Computed values

[DFT (r2SCAN)] CdZn2S2Se (space group #160): formation energy = -0.83 eV/atom
[hybrid DFT (HSE06)] H4ZnO2F2 (space group #12): calculated smallest valence-to-conduction band gap at the same k-point = 6.727 eV
[WC] Mg2GeO4 (space group Fd-3m) (remark: doubtful): hole effective mass mh* harmonically averaged over directions = 0.878 m0
[hybrid DFT (HSE06)] In3AlP2As2 (space group #1), using the In3AlP2Sb2 cell parameters: calculated band-gap energy = 0.70 eV
[DFT (r2SCAN)] Ti3Rh2Cu2Al (space group #25): DOS near EF (about ±0.2 eV) = 0.835 states/eV per atom
[PBEsol+D3(BJ)] SO2 (sulfurous anhydride) (space group #41), +1.6% [100] uniaxial strain: calculated band-gap energy = 2.77 eV
[MS-PBEl] ZrNb3Ru (space group R3m): DOS near EF (about ±0.2 eV) = 0.912 states/eV per atom
[hybrid DFT (HSE06)] Ag2AlFeCl6I2 (space group P1), spins ferromagnetic: magnetization M = 0.42 μ_B/atom
[EAM (force field)] NiPtCu6 (space group #123): atomic volume = 11.6 Å³/atom
[DFT (LDA)] Sr8InN4 (space group #166) (remark: doubtful: it includes the strain energy of another functional's geometry): formation energy = -0.84 eV/atom
[MACE-MPA-0 (machine-learned potential)] SrCu6F8 (space group #148), +2.25% (0001) biaxial strain, out-of-plane dimension fixed: strain energy = 5.048 meV per atom, mean biaxial stress (tension positive) = 2.595 GPa
[vdW-DF2] C15 YNi2: atomic volume = 16.3 Å³/atom [lab value: volume 15.26 Å³/atom (diffraction)]
[GAM] NdAlSi2 (space group P-3m1), +1.6% biaxial strain in the (0001) plane: atomic volume = 20.5 Å³/atom
[DFT (r2SCAN)] KAu2PO4 (space group #121), using the KAg2PO4 cell parameters: DOS near EF (about ±0.2 eV) = 0.053 states/eV per atom
[DFT (PBEsol)] O3-NaScO2, under +4.5% shear between [0001] and [1-100]: strong optical absorption onset E_onset at 10 μm⁻¹ = 4.699 eV, 589 nm reflectivity = 12.37 %, 589 nm refractive index = 2.085, extinction coefficient at 589 nm = 0.000, 193 nm refractive index = 2.340, extinction coefficient at 193 nm = 0.889
[DFT (PBEsol)] MgGeAs2 (magnesium germanium diarsenide) (space group #122): lattice constant a = 5.974 Å, unit cell dimension c = 11.06 Å, calculated density = 4.151 g/cc, ⟨dNN⟩ = 2.484 Å
[hybrid DFT (HSE06)] Cu2Ge3 (space group #194): formation energy = 0.18 eV/atom
[PET-OMat-S (machine-learned potential)] Hf6CrOsRu4 (space group #71) (remark: without LO-TO splitting): top zone-centre optical mode = 213 cm⁻¹
[rev-vdW-DF2] Ga2B2N3P (space group #160): DOS near EF (about ±0.2 eV) = 0.173 states/eV per atom
[PBE0@PBE] BeO (space group P42/mnm), +0.5% biaxial strain in the (001) plane: calculated smallest valence-to-conduction band gap at the same k-point = 9.752 eV [lab value: unstrained BeO (wurtzite, P63mc): band gap 10.6 eV]
[MACE-MPA-0 (machine-learned potential)] Ni3AuSn2 (space group #194): atomic volume = 17.0 Å³/atom
[PET-OMat-S (machine-learned potential)] Co3Cu4 (space group #160): lowest Γ-point phonon frequency excluding acoustic modes (imaginary reported as negative) = 51.83 cm⁻¹
[DFT (r2SCAN)] Y5Cu4Ga (space group P4/mmm), -2.4% uniaxial strain along [001] (remark: doubtful): strain energy = 4.145 meV per atom
[DFT (r2SCAN)] HfAgCuAl (space group #216): atomic volume = 16.1 Å³/atom